{"compound": "Na-Au-Sn compound Na₂AuSn", "space_group": "#216", "method": "GGA-PBEsol", "unit cell dimension a [Å]": 6.948}
{"compound": "Li2TaNbO6", "space_group": "R3", "system": "Mo substituting for Ta, 1 in 4", "method": "GGA-PBE", "unit cell dimension a [Å]": 5.182, "c [Å]": 13.94, "average of the 6 shortest interatomic distances from the doping site [Å]": 1.983, "volumetric strain based on volume per atom [%]": -0.396}
{"compound": "Hf₂CO", "space_group": "#166", "system": "N_C center, 14.3% N", "method": "GGA-PBEsol", "unit cell dimension a [Å]": 3.217, "c [Å]": 15.81, "average of the 6 shortest interatomic distances from the doping site [Å]": 2.217, "volumetric strain based on volume per atom [%]": -0.621}
{"compound": "gallium aluminum phosphide Ga₃AlP₄", "space_group": "#25", "system": "Sn_Ga center (site 2 of 2), 1 in 12", "method": "GGA-PBEsol", "unit cell dimension a [Å]": 3.865, "b-axis lattice constant [Å]": 7.734, "c [Å]": 5.471, "average of the 4 shortest interatomic distances from the doping site [Å]": 2.512, "volumetric strain based on volume per atom [%]": 1.301}
{"compound": "BCT-zinc(II) oxide", "method": "LDA", "unit cell dimension a [Å]": 5.440, "c [Å]": 3.212, "theoretical density [g/cm3]": 5.687, "⟨d_NN⟩ [Å]": 1.914, "shortest nearest-neighbor distance [Å]": 1.914, "lab value": "ZnO (zincite, P63mc): density 5.675 g/cm³ (298 K, theoretical, from X-ray diffraction)"}
{"compound": "SnSi5C2", "space_group": "Cm", "method": "GGA-PBE", "unit cell dimension a [Å]": 12.12, "b-axis lattice constant [Å]": 3.570, "c [Å]": 6.233, "theoretical density [g/cm3]": 3.538, "⟨d_NN⟩ [Å]": 2.053, "lattice parameter β (conventional cell) [°]": 99.71}
{"compound": "ThGa2", "space_group": "P6/mmm", "method": "r²SCAN", "unit cell dimension a [Å]": 4.236, "c [Å]": 4.286, "lab value": "a = 4.249, c = 4.253 Å (diffraction)"}
{"compound": "Si6C5Ge", "space_group": "R3", "system": "N substituting for Ge, 1 in 4", "method": "GGA-PBEsol", "unit cell dimension a [Å]": 5.493, "c [Å]": 15.66, "average of the 4 shortest interatomic distances from the doping site [Å]": 1.935, "volumetric strain based on volume per atom [%]": -3.566}
{"compound": "tantalum niobium carbide Ta₃Nb₂C₅", "space_group": "#166", "system": "Hf_Ta center (site 1 of 2), 11.1% Hf", "method": "GGA-PBE", "unit cell dimension a [Å]": 3.174, "c [Å]": 38.89, "average of the 6 shortest interatomic distances from the doping site [Å]": 2.270, "volumetric strain based on volume per atom [%]": 0.672}
{"compound": "GeSi3O8", "space_group": "P2/m", "system": "N substituting for O (site 4 of 4), 12.5% N", "method": "GGA-PBE", "unit cell dimension a [Å]": 4.315, "b-axis lattice constant [Å]": 2.771, "c [Å]": 8.632, "average of the 3 shortest interatomic distances from the doping site [Å]": 1.834, "volumetric strain based on volume per atom [%]": 1.730}
{"compound": "Sr4PtO6", "space_group": "R-3c", "method": "GGA-PBEsol", "unit cell dimension a [Å]": 9.696, "c [Å]": 11.86, "lab value": "a = 9.748, c = 11.879 Å (K4CdCl6 type)"}
{"compound": "cubic germanium monotelluride", "method": "GGA-PBEsol", "unit cell dimension a [Å]": 5.890, "theoretical density [g/cm3]": 6.508, "⟨d_NN⟩ [Å]": 2.945, "shortest nearest-neighbor distance [Å]": 2.945, "lab value": "a = 6 Å (cubic rock-salt), density 6.16 g/cm³ (cubic, 298 K)"}
{"compound": "lanthanum aluminum oxide (LaAlO₃)", "space_group": "#140", "system": "Ba_La center, 12.5% Ba", "method": "GGA-PBEsol", "unit cell dimension a [Å]": 5.363, "c [Å]": 7.598, "average of the 12 shortest interatomic distances from the doping site [Å]": 2.758, "volumetric strain based on volume per atom [%]": 0.990}
{"compound": "TiMo₃C₂N₂", "space_group": "#164", "method": "LDA", "unit cell dimension a [Å]": 2.851, "c [Å]": 11.08}
{"compound": "tetragonal K3TaO8", "space_group": "No. 121", "system": "substitutional Rb on the K site (8-fold site), 1 in 6", "method": "GGA-PBEsol", "unit cell dimension a [Å]": 6.819, "c [Å]": 7.850, "average of the 8 shortest interatomic distances from the doping site [Å]": 2.802, "volumetric strain based on volume per atom [%]": 2.317}
{"compound": "Mg₂GeSiN₄", "space_group": "#4", "method": "GGA-PBEsol", "unit cell dimension a [Å]": 5.390, "b-axis lattice constant [Å]": 5.073, "c [Å]": 6.550}